DFT results

Task: estimate the GGA-PBE result for hexagonal TaNbN<sub>2</sub> (space group P-6) ((0001) plane strained biaxially by -1%).
Answer: energy relative to the unstrained structure 4.672 meV/atom and average in-plane stress (tensile positive) -6.523 GPa

Task: estimate the PET-OMat-S (machine-learned potential) result for rhombohedral InAlO<sub>3</sub> (space group R3c) (ε<sub>biax</sub> = +2% in the (0001) plane, all other strains zero).
Answer: energy relative to the unstrained structure 12.22 meV/atom and average in-plane stress (tensile positive) 8.903 GPa

Q: What does r²SCAN give for orthorhombic TiB (space group Pnma) (strained +3.38% in shear between [001] and [010])?
A: The average DOS within approximately ±0.2 eV of the Fermi level is 0.451 states/eV per atom.

Q: What does optB88-vdW give for hexagonal WMoS<sub>4</sub> (space group P-6m2) (ε<sub>biax</sub> = +3% in the (0001) plane, all other strains zero)?
A: The hole effective mass (harmonic mean over directions) is 0.602 m0.

Task: estimate the SevenNet-l3i5 (machine-learned potential) result for CsPbIF2 (space group P4/mmm).
Answer: elastic stiffness coefficient c<sub>44</sub> 5.14 GPa and Voigt-Reuss-Hill Poisson ratio ν<sub>VRH</sub> 0.304

Experimentally, Si3N4 (P63/m) has a volume of 10.39 Å³/atom (200 K, diffraction).
Task: estimate the GFN1-xTB (tight binding) result for γ-Si<sub>3</sub>N<sub>4</sub>.
Answer: V/N 9.0 Å3/atom

Task: estimate the PET-OMAD-S (machine-learned potential) result for hexagonal LaRu<sub>3</sub>SiSb (space group P-6m2) ([1-100] axis strained uniaxially by +0.8%).
Answer: V/N 18.1 Å3/atom

Task: estimate the GGA-PBE result for monoclinic Sr<sub>2</sub>HfTaO<sub>6</sub> (space group C2/m).
Answer: formation energy from the elements -3.12 eV per atom

Q: What does SevenNet-l3i5 (machine-learned potential) give for tetragonal HgBa<sub>2</sub>MnO<sub>4</sub> (space group P4/mmm)?
A: The bulk modulus K is 31 GPa.

Task: estimate the r²SCAN result for tetragonal Cd<sub>2</sub>SSe (space group P4/mmm) (pressure: 8 GPa).
Answer: calculated E<sub>g</sub> 0.00 eV

In the lab, unstrained Co (P63/mmc) shows a volume of 11.07 Å³/atom (diffraction).
Task: estimate the GGA-PBE result for hcp Co (space group P63/mmc) (-4.5% biaxial strain in the (0001) plane).
Answer: V/N 10.1 Å3/atom

Task: estimate the GGA-PBE result for orthorhombic ZnGeO<sub>2</sub> (space group Cmc2<sub>1</sub>).
Answer: formation energy from the elements -1.16 eV per atom